Q: What does DFT (PBEsol) give for Zr5Ga2C3 (R-3m)?
A: The formation energy from the elements is -0.84 eV atom⁻¹.

Q: What does r2SCAN+rVV10 give for LiAs (lithium monoarsenide) (P21/c)?
A: The volume is 17.8 Å³/atom.
Measurements on it find a volume of 18.01 Å³/atom (diffraction).

Task: estimate the r2SCAN+rVV10 result for YAg3P2S8 (C2/c).
Answer: volume 21.7 Å³/atom

Q: What does r2SCAN+rVV10 give for La4Sb3Te (I4/mmm)?
A: The bulk modulus is 59 GPa.

Q: What does r2SCAN meta-GGA give for a (311) slab of spinel zinc ferrite (remark: may be polar)?
A: The surface energy σ is 1.28 J/m2.

Q: What does r2SCAN meta-GGA give for CaLaNi2Ge2 (P-3m1) (remark: the magnetic order is undecided)?
A: The site magnetic moment (max.) is 0.19 μ_B, the μ_0M_s is 0.00 T, the absolute value of the spin polarization at E_F is 0.00 % and the energy by which FM order is favored over the best competing order is -1 meV per magnetic atom.

Q: What does r2SCAN+rVV10 give for calcite lutetium borate (R-3c)?
A: The density is 6.96 g/cm^3 and the cohesive energy (E_coh) is 7.25 eV atom⁻¹.
In the lab, LuBO3 (phase not stated) shows a density of 6.9 g/cm³.

Q: What does r2SCAN+rVV10 give for NbW2O8 (P21/m)?
A: The magnetization M is 0.00 μ_B/atom.